Q: What does DFT-PBE give for tetragonal Cu4KSe3 (space group P4/mmm)?
A: The atomic volume is 20.1 Å3/atom.

Q: What does r²SCAN+rVV10 give for the (11-20) surface of AgTi2NbS6 (space group R-3)?
A: The surface formation energy is 0.59 J m-2.

Task: estimate the DFT (r2SCAN) result for an orthorhombic Ge2LaPt(105) slab (space group Immm).
Answer: workfunction 3.67 eV

Task: estimate the r²SCAN+rVV10 result for LiYS2 (space group R-3m).
Answer: E_form -2.14 eV atom⁻¹

Task: estimate the the study of a defect (r²SCAN, against HSE06's band edges) result for the H_i defect in orthorhombic S2TeY2 (space group Immm).
Answer: E_form (mid-gap Fermi level, growth conditions favoring the defect) 1.75 eV

Q: What does DFT (r2SCAN) give for the (0001) surface of KAc2Te3 (space group P-3m1)?
A: The surface formation energy is 0.35 J m-2.

Q: What does DFT (r2SCAN) give for orthorhombic BaRh2 (space group Imma)?
A: The E_form is 0.05 eV atom⁻¹.

Q: What does VASP (tuned hybrid, single points) give for a single hole in the corundum polymorph of Al2O3 subjected to −2.5% and −2% strains?
A: The energy gain upon self-trapping is 0.650 eV, the hopping activation energy Ea is 0.267 eV and the optical detrapping energy is 2.57 eV.

Q: What does hybrid DFT (HSE06) give for Ca3O(OH)4 (space group R-3m)?
A: The theoretical smallest valence-to-conduction band separation at the same k-point is 5.67 eV.

Task: estimate the the Hubbard-I limit (on PBEsol, with multiplets scaled to measurement) result for CeNiBC (space group P4/nmm).
Answer: Hubbard-I f-ion valence 3 and valence-band-to-f charge-transfer energy in the Hubbard-I approximation 5.5 eV

Q: What does DFT (r2SCAN) give for a rhombohedral IrLi2Sr(01-15) slab (space group R-3m)?
A: The workfunction is 2.76 eV.

Task: estimate the DFT code (r²SCAN) result for TiC on 1.8 nm HfO2 and 0.7 nm SiO2, oxygen plane with 1 C and 2 N, contact plane with 4 Hf, second plane with 2 N.
Answer: threshold gate voltage -0.0844 V, log10 gate leakage -2.25 A/cm², channel sheet charge density 12.6 10¹²/cm² and effective work function (EWF) 4.12 eV